Computed values

compound, symmetry, case, functional, result, experiment
Al₃MoHf₂, R3̄m, -, "phonons alone in r²SCAN, at 300 K", electronic mean free path ℓ at T = 300 K calculated with r²SCAN 4.4 nm, -
BeCd₃Te₄, R3m, -, r²SCAN+rVV10, net magnetic moment μ 0.00 Bohr magnetons per atom, -
Al₄Lu, Imma, -, DFT-r2SCAN, atomic volume 17.9 A^3/atom, -
HfSi₂O₆, C2/c, -, DFT-r2SCAN, computed minimum direct energy gap 6.34 eV; computed band gap with SOC 6.20 eV, -
LuMoP₃O₁₂, R3c, -, DFT-r2SCAN, net magnetic moment μ 0.00 Bohr magnetons per atom, -
HfMgN₂, P3m1, -, DFT-r2SCAN, bulk modulus B0 183 GPa, -
VZrSrGeO, P4/nmm, -, DFT-r2SCAN, shear modulus G 58 GPa; Young's modulus 149 GPa, -
Re₆Pb₄O₁₉, I23, -, DFT-r2SCAN, net magnetic moment μ 0.00 Bohr magnetons per atom, -
cubic sodium molybdate, -, -, r²SCAN+U+rVV10, ΔEf -2.14 eV atom⁻¹, formation enthalpy -368 kcal/mol (298 K)
HfZnN₂, Pm, -, DFT-r2SCAN, ρ_calc 9.02 g cm⁻³; signed distance to the hull of all other phases (positive above) 40 meV/atom; cohesive energy 5.49 eV atom⁻¹, -
Sn₃Pt₂Ca, Pn3̄m, -, DFT-PBEsol, net magnetic moment μ 0.00 Bohr magnetons per atom, -
Al7Cr8Sb8PoO48, Cmm2, -, r²SCAN+U, computed energy band gap 0.00 eV, -
Ni₅Sc, F4̄3m, -, DFT-r2SCAN, shear modulus G 87 GPa; Young's modulus 224 GPa, -
V₅CrBeB₇As₂O₃₂, P2, -, r²SCAN+rVV10, net magnetic moment μ 0.00 Bohr magnetons per atom, -
SiO₂ (silica), Cmc2₁, -, DFT-r2SCAN, atomic volume 17.1 A^3/atom, "volume 16.90 Å³/atom (150 K, diffraction)"
Ta₅N₆, P6₃/mcm, "(0001)-oriented surface, slab: large", "learned potential, on a structure that it relaxed and DFT didn't", hydrogen adsorption energy predicted by a machine-learning interatomic potential on a structure optimised by the potential rather than by DFT -1.41 eV; nitrogen adsorption energy predicted by a machine-learning interatomic potential on a structure optimised by the potential rather than by DFT -0.09 eV; MLIP-predicted adsorption energy difference (H minus N) at the MLIP-optimized geometry without DFT reoptimization -1.32 eV, -
Mg₂YNaS₄, P2/c, -, DFT-r2SCAN, bulk modulus B0 65 GPa, -
AcTe, Fm3̄m, (100)-oriented surface, r²SCAN+rVV10, surface energy σ 0.54 J m⁻², -
ScYSi, I4/mmm, -, DFT-PBEsol, computed energy band gap 0.00 eV, -
ZnMgLi₂Sb₂, P4̄m2, -, r²SCAN+rVV10, bulk modulus B0 44 GPa, -
Ir₁₅Os₄Mo₅, P3̄m1, -, DFT-r2SCAN, computed energy band gap 0.00 eV, -
Cu₂LaSi₂, I4/mmm, -, DFT-r2SCAN, ΔEf -0.61 eV atom⁻¹, -
P₂O₃ (phosphorus trioxide), P1̄, -, HSE06+D3, computed energy band gap 1.86 eV, -
Ba20O19(O2), I4/m, -, DFT-r2SCAN, bulk modulus B0 75 GPa, -